First-principles data

optB86b-vdW predicts that body-centered cubic silver (remark: doubtful) has a density of states within about 0.2 eV of the Fermi level of 0.283 states/eV per atom.
optB88-vdW gives Ta (Im-3m) (+2% biaxial strain in the (001) plane) a density of states within about 0.2 eV of the Fermi level of 1.409 states/eV per atom, a mean Fermi velocity of 5.702 10⁵ m/s, a Drude plasma energy (mean over directions) of 8.782 eV, a Drude plasma energy (in the basal plane) of 8.613 eV, a Drude plasma energy (along c) of 9.110 eV and a resistivity times mean free path, ρλ (mean over directions) of 4.242 10⁻¹⁶ Ω m². Measurements on unstrained Ta (Im-3m) find a plasma energy of 6.2 eV and a plasma energy of 7.2 eV (295 K, Drude fit).
PBEsol predicts that cobalt monoboride (Pm3̄m) has a density of states within about 0.2 eV of the Fermi level of 0.411 states/eV per atom, a mean Fermi velocity of 2.995 10⁵ m/s, a shear modulus (Hill average) of 141.7 GPa, a Young's modulus (Hill average) of 374.6 GPa, an elastic constant C11 of 580.1 GPa and an elastic constant C12 of 235.5 GPa.
r2SCAN gives intermetallic TiCd (P4/nmm) ((001)-plane biaxial strain: +3%) a density of states within about 0.2 eV of the Fermi level of 0.706 states/eV per atom, a mean Fermi velocity of 3.160 10⁵ m/s, a Drude plasma energy (mean over directions) of 3.810 eV, a Drude plasma energy (in the basal plane) of 3.821 eV, a Drude plasma energy (along c) of 3.789 eV and a resistivity times mean free path, ρλ (mean over directions) of 15.21 10⁻¹⁶ Ω m².
r2SCAN predicts that 9R Li (R-3m) has a density of states within about 0.2 eV of the Fermi level of 0.458 states/eV per atom, a mean Fermi velocity of 8.518 10⁵ m/s, a Drude plasma energy (mean over directions) of 6.788 eV, a Drude plasma energy (in the basal plane) of 6.765 eV, a Drude plasma energy (along c) of 6.833 eV and a resistivity times mean free path, ρλ (mean over directions) of 9.729 10⁻¹⁶ Ω m². In experiments on Li (Im-3m), the plasma energy is 6.4 eV (by fitting optical data) and the plasma energy is 6.4 eV (Drude fit to optical data).
r2SCAN gives NbTaVC₂ (niobium tantalum vanadium carbide) (R3m) a density of states within about 0.2 eV of the Fermi level of 0.370 states/eV per atom, a Drude plasma energy (mean over directions) of 4.933 eV, a Drude plasma energy (in the basal plane) of 4.712 eV, a Drude plasma energy (along c) of 5.347 eV, a resistivity times mean free path, ρλ (mean over directions) of 12.47 10⁻¹⁶ Ω m² and a resistivity times mean free path, ρλ (in the basal plane) of 13.36 10⁻¹⁶ Ω m².
LDA gives CaZn5 (P6/mmm) a density of states within about 0.2 eV of the Fermi level of 0.332 states/eV per atom.
RPBE gives intermetallic Li₃In₂ (R3̄m) a density of states within about 0.2 eV of the Fermi level of 0.203 states/eV per atom, a Drude plasma energy (mean over directions) of 5.506 eV, a Drude plasma energy (in the basal plane) of 5.809 eV, a Drude plasma energy (along c) of 4.843 eV, a resistivity times mean free path, ρλ (mean over directions) of 16.83 10⁻¹⁶ Ω m² and a resistivity times mean free path, ρλ (in the basal plane) of 15.26 10⁻¹⁶ Ω m².
PBEsol predicts that AlB2-type zirconium diboride ((101̄0)-plane biaxial strain: +0.5%) has a density of states within about 0.2 eV of the Fermi level of 0.103 states/eV per atom, a Drude plasma energy (mean over directions) of 4.442 eV, a resistivity times mean free path, ρλ (mean over directions) of 22.72 10⁻¹⁶ Ω m², an energy relative to the unstrained cell of 0.947 meV/atom and a mean in-plane stress, positive in tension of 3.015 GPa.
PBEsol gives CaAl₂Si₂ (calcium aluminum silicide) (P3̄m1) (lattice parameters set to SrAl₂Si₂ values) a density of states within about 0.2 eV of the Fermi level of 0.127 states/eV per atom, a Drude plasma energy (mean over directions) of 1.722 eV, a Drude plasma energy (along c) of 1.027 eV, a resistivity times mean free path, ρλ (mean over directions) of 81.50 10⁻¹⁶ Ω m², a resistivity times mean free path, ρλ (in the basal plane) of 63.44 10⁻¹⁶ Ω m² and a resistivity times mean free path, ρλ (along c) of 189.1 10⁻¹⁶ Ω m².
PBEsol gives white tin (tin) ((001)-plane biaxial strain: +0.8%) a density of states within about 0.2 eV of the Fermi level of 0.474 states/eV per atom, a mean Fermi velocity of 12.96 10⁵ m/s, a Drude plasma energy (mean over directions) of 9.148 eV, a Drude plasma energy (in the basal plane) of 9.415 eV, a Drude plasma energy (along c) of 8.591 eV and a resistivity times mean free path, ρλ (mean over directions) of 8.207 10⁻¹⁶ Ω m².
SCAN predicts that TiAlN₂ (titanium aluminum nitride) (P4/nmm) has a density of states within about 0.2 eV of the Fermi level of 0.183 states/eV per atom.
PBE+SOC gives AuIn2 (Fm-3m) a density of states within about 0.2 eV of the Fermi level of 0.360 states/eV per atom and a mean Fermi velocity of 11.07 10⁵ m/s.
PBE predicts that Zr₂NbCN₂ (P3̄m1) has a density of states within about 0.2 eV of the Fermi level of 0.318 states/eV per atom.
SCAN predicts that Sn₂ZnO₃ (tin zinc oxide) (P3̄m1) has a density of states within about 0.2 eV of the Fermi level of 0.130 states/eV per atom.
PBEsol predicts that intermetallic TaMo₃ (Cmmm) has a density of states within about 0.2 eV of the Fermi level of 0.459 states/eV per atom, a mean Fermi velocity of 7.007 10⁵ m/s, a shear modulus (Hill average) of 114.5 GPa, a Young's modulus (Hill average) of 300.1 GPa, a Poisson's ratio (Hill average) of 0.310 and a longitudinal speed of sound in a polycrystal of 5.823 km/s.
PBE gives ZrGa3 (I4/mmm) a density of states within about 0.2 eV of the Fermi level of 0.289 states/eV per atom and a mean Fermi velocity of 7.204 10⁵ m/s.
MS2 gives B2 AuZn (Pm-3m) a density of states within about 0.2 eV of the Fermi level of 0.233 states/eV per atom and a mean Fermi velocity of 14.63 10⁵ m/s.
LDA predicts that YAg2B2C (I4/mmm) has a density of states within about 0.2 eV of the Fermi level of 0.245 states/eV per atom.
r2SCAN gives TaHf₂C₃ (tantalum hafnium carbide) (P3̄m1) (lattice parameters set to TaNb₂C₃ values) a density of states within about 0.2 eV of the Fermi level of 0.204 states/eV per atom, a Drude plasma energy (mean over directions) of 5.479 eV, a Drude plasma energy (in the basal plane) of 5.524 eV, a Drude plasma energy (along c) of 5.388 eV, a resistivity times mean free path, ρλ (mean over directions) of 13.28 10⁻¹⁶ Ω m² and a resistivity times mean free path, ρλ (in the basal plane) of 13.06 10⁻¹⁶ Ω m².
revPBE gives TaHfC₂ (tantalum hafnium carbide) (P4/mmm) a density of states within about 0.2 eV of the Fermi level of 0.266 states/eV per atom and a mean Fermi velocity of 7.986 10⁵ m/s.
PBE gives fluorite-type PtAl2 (Fm-3m) a density of states within about 0.2 eV of the Fermi level of 0.398 states/eV per atom and a mean Fermi velocity of 9.858 10⁵ m/s.
optB88-vdW predicts that intermetallic YGa₂ (P6/mmm) has a density of states within about 0.2 eV of the Fermi level of 0.405 states/eV per atom and a mean Fermi velocity of 6.340 10⁵ m/s.
r2SCAN gives YPt2 (Fd-3m) (on the lattice of LaPt2) a density of states within about 0.2 eV of the Fermi level of 0.555 states/eV per atom.